DFT results

- SrGeO3 (P21/c): r2SCAN meta-GGA bulk modulus 74 GPa [measured: SrGeO3 (Pm-3m): bulk modulus 203 GPa (powder, synchrotron X-ray diffraction at 22-55 GPa)]
- HgTmCsS3 (Cmcm): r2SCAN+rVV10 shear modulus 21 GPa, Young's modulus 51 GPa